DFT results

formula  symmetry  case  functional  result  lab value
orthorhombic GaIn<sub>3</sub>As<sub>2</sub>Sb<sub>2</sub>  Amm2  -  r²SCAN  a-axis length 4.395 Å; b 8.836 Å; c 12.48 Å; ρ<sub>calc</sub> 5.535 g cm⁻³; average distance from each atom to its closest neighbor 2.633 Å; average distance between As and its 4 nearest neighbours 2.642 Å  -
ZrScMg  -  (100) thin film, ~8 Å thick  GGA-PBEsol  a-axis length 3.205 Å; b 13.20 Å; average distance from each atom to its closest neighbor 3.034 Å; z<sub>max</sub> − z<sub>min</sub> of the atomic positions 6.494 Å  -
monoclinic BiSO<sub>3</sub>F  P2<sub>1</sub>/m  -  GGA-PBEsol  a-axis length 4.554 Å; b 7.099 Å; c 6.503 Å; ρ<sub>calc</sub> 4.892 g cm⁻³; average distance from each atom to its closest neighbor 1.768 Å; β (conventional cell) 95.86 deg  -
triclinic Cu<sub>2</sub>MgP<sub>2</sub>O<sub>8</sub>  P1  substitutional antimony on the phosphorus site (site 2 of 2), 1 of 8 replaced  GGA-PBEsol  a-axis length 4.913 Å; b 5.348 Å; c 6.354 Å; mean dopant-site bond length (CN = 4) 1.891 Å; volume change per atom 2.596 %  -
MoIrCo3Ni3  P-4m2  -  GGA-PBEsol  a-axis length 3.563 Å; c 7.138 Å  -
cubic TaSr<sub>6</sub>O<sub>8</sub>  Fm-3m  substitutional sodium on the strontium site, 1 of 12 replaced  r²SCAN  a-axis length 10.11 Å; mean dopant-site bond length (CN = 6) 2.604 Å; volume change per atom -1.996 %  -
trigonal Zn<sub>3</sub>CdSe<sub>2</sub>Te<sub>2</sub>  P3m1  substitutional indium on the cadmium site, 1 of 4 replaced  r²SCAN  a-axis length 4.237 Å; c 14.11 Å; mean dopant-site bond length (CN = 4) 2.773 Å; volume change per atom 1.025 %  -
Zr3Pd4P4  Immm  -  r²SCAN  a-axis length 3.643 Å; b 7.467 Å; c 12.94 Å  -
cubic Ta<sub>4</sub>Ba<sub>3</sub>O<sub>12</sub>  Im-3m  substitutional sulfur on the oxygen site, x_S = 4.17%  r²SCAN  a-axis length 8.147 Å; mean dopant-site bond length (CN = 2) 2.325 Å; volume change per atom 2.107 %  -
SrMoO4  P21/c  -  HSE  a-axis length 7.150 Å; b 7.551 Å; c 8.785 Å; ρ<sub>calc</sub> 4.335 g cm⁻³; average distance from each atom to its closest neighbor 1.885 Å; β (conventional cell) 126.9 deg  SrMoO4 (scheelite, I41/a): density = 4.662 g/cm³
rhombohedral Rh<sub>3</sub>EuB  R-3m  -  GGA-PBEsol  a-axis length 5.910 Å; c 7.240 Å  -
monoclinic Sn<sub>6</sub>Ge<sub>9</sub>Si  Cm  -  r²SCAN  a-axis length 15.80 Å; b 4.213 Å; c 14.66 Å  -
tetragonal YSi<sub>3</sub>  I4/mmm  -  r²SCAN  a-axis length 7.212 Å; c 10.87 Å  -
monoclinic InPt<sub>2</sub>Sr<sub>2</sub>  C2/c  -  r²SCAN  a-axis length 10.35 Å; b 6.009 Å; c 8.322 Å; ρ<sub>calc</sub> 8.971 g cm⁻³; average distance from each atom to its closest neighbor 2.913 Å; β (conventional cell) 103.3 deg  a = 10.268, b = 5.99, c = 8.303 Å (on the paper's own axes)
L12 SnPt<sub>3</sub>  Pm-3m  substitutional beryllium on the platinum site, x_Be = 16.7%  GGA-PBEsol  a-axis length 4.006 Å; mean dopant-site bond length (CN = 12) 2.906 Å; volume change per atom -0.010 %  -
rhombohedral TaScMg<sub>2</sub>O<sub>6</sub>  R3  -  HSE  a-axis length 5.200 Å; c 14.04 Å  -
tetragonal Al<sub>2</sub>ZnCu<sub>4</sub>Ti  P4/mmm  -  r²SCAN  a-axis length 4.009 Å; c 6.545 Å  -
tetragonal GaNi<sub>2</sub>Ti  P4/mmm  -  r²SCAN  a-axis length 3.022 Å; c 5.577 Å  -
monoclinic Si<sub>2</sub>SSe<sub>3</sub>  Cm  substitutional antimony on the selenium site (site 3 of 3), 1 of 18 replaced  HSE06+D3  a-axis length 12.02 Å; b 5.795 Å; c 5.757 Å; mean dopant-site bond length (CN = 2) 2.564 Å; volume change per atom 0.657 %  -
monoclinic PtHf<sub>3</sub>S<sub>8</sub>  C2/m  -  r2SCAN+D3(BJ)  a-axis length 13.38 Å; b 3.605 Å; c 12.21 Å  -
tetragonal Sn<sub>2</sub>HgMgP<sub>4</sub>  I-4  substitutional indium on the tin site (site 2 of 2), 1 of 8 replaced  r²SCAN  a-axis length 5.885 Å; c 11.65 Å; mean dopant-site bond length (CN = 4) 2.546 Å; volume change per atom 0.009 %  -
ilmenite-type SnZnO<sub>3</sub>  -  substitutional cobalt on the zinc site, x_Co = 25%  HSE  a-axis length 5.293 Å; c 14.11 Å; mean dopant-site bond length (CN = 6) 2.157 Å; volume change per atom -0.085 %  -
trigonal PbTa<sub>2</sub>K<sub>3</sub>O<sub>9</sub>  P-3m1  -  r²SCAN  a-axis length 5.766 Å; c 7.082 Å  -
half-Heusler NiHfSi  -  -  GGA-PBEsol  a-axis length 5.720 Å; ρ<sub>calc</sub> 9.413 g cm⁻³; average distance from each atom to its closest neighbor 2.477 Å; average distance between Hf and its 4 nearest neighbours 2.477 Å  -